HSEsol gives tetragonal InScN2 [P4/mmm] a computed band gap of 1.60 eV.
RPBE gives monoclinic Ga4PAsSb2 (010) [Cm] (8.3 Å thick) a computed band gap of 0.92 eV.
DFT (PBE) gives monoclinic Ti2SiO6 [C2] a computed band gap of 3.60 eV.
In experiments on SnSeS (alloy, P-3m1), the band gap is 1.59 eV (nanostructure, diffuse reflectance). GLLB-SC predicts that triclinic SnSeS [P1] has a computed band gap of 1.48 eV.
Experiment gives TlI (Cmcm) a band gap of 2.79 eV. HSE06@PBE predicts that orthorhombic TlI has a computed band gap of 2.53 eV.
HSEsol gives tetragonal SiS2 (110) [I-42d] (11.7 Å thick) a computed band gap of 3.42 eV.
DFT (PBEsol) predicts that tetragonal Al2CoPtRu2 (110) [P4mm] (8.2 Å thick) has a computed band gap of 0.00 eV.
r²SCAN+rVV10 gives orthorhombic HgCd2STe2 (010) [Imm2] (8.9 Å thick) a computed band gap of 1.01 eV.
Experimentally, bulk GaP0.5As0.5 (alloy, F-43m) has a band gap of 2.05 eV. r2SCAN meta-GGA gives CuPt-ordered Ga2PAs (11-20) (5.9 Å thick) a computed band gap of 0.49 eV.
HSEsol predicts that orthorhombic WTiO5 (100) [Pmn2_1] (5.7 Å thick) has a computed band gap of 3.09 eV.
DFT-LDA gives tetragonal CuAsN2 (110) [I-42d] (8.0 Å thick) a computed band gap of 0.00 eV.
HSE06@PBE predicts that monoclinic Ge2BiSb3Te8 [Pm] (remark: doubtful: the step to a band edge, which was taken from another method's bands, may not hold here) has a computed band gap of 0.44 eV.
DFT (PBE) gives MnFe2Co [Imma] a computed band gap of 0.00 eV.
HSE06@PBE gives monoclinic AlGaInP3 [Cm] a computed band gap of 2.21 eV.
optB88-vdW gives orthorhombic Ni2GeSi (100) [Pmn2_1] (6.8 Å thick) a computed band gap of 0.00 eV.
HSE06 hybrid DFT predicts that the (110) surface of Cs2TiCl4Br2 [Imm2] (18.0 Å film) has a computed band gap of 2.93 eV.